compound & space group & case & functional & remark & result & experimental value \\
\hline
Sc2HfZn & P4/mmm & - & GGA-PBEsol & - & calculated band gap 0.00 eV & - \\
HgBeS2 & P-4m2, #115 & - & LDA & - & volume 18.6 Å³ per atom & - \\
In5As4Sb & I-4, #82 & - & GFN1-xTB (tight binding) & - & volume 29.3 Å³ per atom & - \\
AlIn4NSb4 & R3m, #160 & - & GGA-PBEsol & - & density of states within about 0.2 eV of the Fermi level 0.177 states/eV per atom & - \\
cubic CdS & F-43m, #216 & - & r²SCAN & - & lattice constant a 5.883 Å; density 4.712 g/cm³; mean distance to the nearest neighbour 2.548 Å; mean distance from Cd to its 4 nearest neighbours 2.548 Å & a = 5.82 Å (cubic, X-ray diffraction), density = 4.82 g/cm³ (cubic) \\
Cs3AgF6 & P-1 & at 4 GPa & PET-OMat-S (machine-learned potential) & - & lowest optical phonon at the zone centre (negative if imaginary) 56.11 cm⁻¹ & - \\
AuCrLu2C & P4/mmm, #123 & under 4 GPa pressure & r2SCAN+rVV10 & - & volume 17.1 Å³ per atom & - \\
SrZnO2 & R-3m & -2.4% biaxial strain in the (0001) plane & PBEsol+D3(BJ) & - & volume 17.5 Å³ per atom & unstrained SrZnO2 (Pnma): volume = 13.90 Å³/atom (diffraction) \\
V3Zr3N4 & R32, #155 & - & optB88-vdW & - & volume 12.1 Å³ per atom & - \\
Ba2Br5 & Ibam, #72 & - & HSE & - & volume 33.3 Å³ per atom & - \\
La2Ba2Te3S & Cm, #8 & - & PET-OMAD-S (machine-learned potential) & - & shear modulus (Hill average) 22.91 GPa; Young's modulus (Hill average) 59.07 GPa; highest zone-centre vibration of the computed cell 200.3 cm⁻¹; energy of mixing from BaLaTe2 and BaLaS2 in the R-3m structure 9.390 meV/atom; Poisson's ratio (Hill average) 0.289; longitudinal speed of sound in a polycrystal 3.619 km/s & - \\
KAuO & I4/mmm & - & GGA-PBEsol & without LO-TO splitting & highest zone-center phonon 555 cm⁻¹ & - \\
Co2LaB2 & I4/mmm, #139 & under 3 GPa pressure & LDA & - & volume 12.3 Å³ per atom & - \\
Au2CaBaP2 & P-3m1, #164 & - & r²SCAN & - & formation energy -1.03 eV per atom & - \\
Pb4SiGe3 & Pmm2, #25 & - & r²SCAN & - & density of states within about 0.2 eV of the Fermi level 0.448 states/eV per atom & - \\
TlBa2IO6 & R-3, #148 & - & GW (G0W0 from PBE) & - & calculated smallest direct gap 4.143 eV & - \\
Bi3SbTe4S2 & Pm, #6 & - & rVV10 & doubtful: the gap is so narrow that the bands may be crossed or inverted & calculated band gap 0.12 eV & - \\
2H-CuScO2 & P63/mmc, #194 & under 5 GPa pressure & GGA-PBEsol & - & volume 12.2 Å³ per atom & CuScO2 (P63/mmc) at ambient pressure: volume = 12.78 Å³/atom (200 K, diffraction) \\
ZrHf3Ge4Sb4 & I4mm, #107 & - & r2SCAN+SOC & - & volume 20.8 Å³ per atom & - \\
CoNb4 & I4/m, #87 & - & GGA-PBEsol & - & volume 16.1 Å³ per atom & - \\
Na2GeBr3Cl & Amm2, #38 & - & LDA & - & transverse speed of sound in a polycrystal 1.755 km/s; elastic Debye temperature 197.4 K & - \\
L21 AlNi2Mn & - & - & r²SCAN & - & volume 12.0 Å³ per atom & - \\
RbH2I & Pmmn & - & BEEF-vdW & doubtful: it relaxed to a cell whose proportions differ from the given one's by over 8% & formation energy -0.85 eV per atom & - \\
RhRu2LuB2 & Cmmm, #65 & - & r²SCAN & - & calculated band gap 0.00 eV & - \\